DFT results

1. tolovkite (IrSbS) [P213, No. 198]: r²SCAN+rVV10 cell volume per atom 18.5 Å³ per atom; vs expt.: IrSbS (Pca21): volume 18.23 Å³/atom (diffraction)